Simulation summary

crystal & space group & system & method & result & experimental value \\
\hline
Mn2F5 & C2221, No. 20 & - & r²SCAN+U fit to orders & Curie–Weiss temperature ΘCW from exchange parameters fitted to magnetic orderings 172 K & Mn2F5 (phase not stated): Curie-Weiss temperature -45 K (magnetic susceptibility) \\
Ta8CdSr3O24 & Pm, No. 6 & - & hybrid DFT (HSE06) & calculated direct band gap 4.87 eV; calculated energy gap including spin-orbit interaction 4.84 eV; density ρ 7.82 g/cm3; energy above the convex hull of competing phases 9 meV atom⁻¹ & - \\
Mg2BN2Br & C2/m & - & DFT (r2SCAN) & magnetic moment 0.00 μB/atom & - \\
AlLa3 & R-3m, No. 166 & - & DFT (r2SCAN) & density ρ 5.93 g/cm3; E_coh 4.08 eV/atom; density of states at the Fermi energy 1.144 per eV per atom & AlLa3 (hexagonal, P63/mmc): density 5.971 g/cm³ (X-ray density) \\
cesium hexafluorovanadate(V) (CsVF6) & R-3, No. 148 & - & hybrid DFT (HSE06) & calculated band-gap energy 5.18 eV & - \\
Y2Th4O11 & Cm & - & DFT (r2SCAN) & ΔEf -3.98 eV/atom & - \\
γ-tellurium dioxide & - & - & DD-r²SCANH with spin-orbit coupling & calculated band-gap energy 4.88 eV & TeO2 (P41212): band gap 3.58 eV (powder, 295 K, diffuse reflectance) \\
HfO(OH)Cl & C2/m & - & hybrid DFT (HSE06) & atomic volume 14.8 A^3/atom & - \\
Ge2SeS & R3m, No. 160 & - & hybrid DFT (HSE06) & calculated direct band gap 0.89 eV & Ge2SeS (alloy, Pnma): smallest direct gap 1.38 eV (polarised absorption and photoreflectance) \\
KAcPd2O4 & P4/mmm & - & hybrid DFT (HSE06) & calculated direct band gap 1.72 eV & - \\
BiSnAlBa & I4/mmm, No. 139 & - & DFT (r2SCAN) & density ρ 6.35 g/cm3; energy above the convex hull of competing phases 50 meV atom⁻¹; E_coh 3.32 eV/atom; density of states at the Fermi energy 0.25 per eV per atom & - \\
ZnCo4 & P41212, No. 92 & - & DFT (r2SCAN) & density ρ 8.76 g/cm3; energy above the convex hull of competing phases 75 meV atom⁻¹; E_coh 4.03 eV/atom; density of states at the Fermi energy 0.61 per eV per atom & - \\
CsLiCl2 & I-4m2 & - & r²SCAN+rVV10 & atomic volume 27.0 A^3/atom & - \\
ZrBe2N2 & P63/mmc, No. 194 & - & DFT (r2SCAN) & magnetic moment 0.00 μB/atom & - \\
vanadium antimonate (VSbO4) & Cmcm, No. 63 & - & r²SCAN+U & magnetic moment 0.00 μB/atom & - \\
CdS2O6 & R-3, No. 148 & - & DFT (r2SCAN) & calculated band-gap energy 4.28 eV & - \\
TiRb3Cl2F4 & P4/mmm, No. 123 & - & r²SCAN+U & calculated direct band gap 2.10 eV & - \\
BiLuO2I2 & P4mm, No. 99 & - & r²SCAN+rVV10 & ΔEf -2.01 eV/atom & - \\
PdPt2Cl6 & C2/m & - & r²SCAN+rVV10 & ΔEf -0.61 eV/atom & - \\
ZrBrCl & P63mc, No. 186 & - & r²SCAN+rVV10 & energy per unit area required to peel a layer from the bulk 16.9 meV/Å² & - \\
ZnK4Sb2 & R-3m, No. 166 & - & DFT-PBE & atomic volume 43.9 A^3/atom & - \\
AlCo2Sc & Fm-3m, No. 225 & - & DFT-PBE & atomic volume 13.3 A^3/atom & - \\
EuB3O6 & C2/c, No. 15 & - & DFT (r2SCAN) & atomic volume 10.0 A^3/atom & volume 9.87 Å³/atom (293 K, diffraction) \\
PdSr2Ge2O7 & C2/c, No. 15 & compare: mixture & PBE against the same mixture & PBE energy relative to the mixture of competing phases 43 meV atom⁻¹ & - \\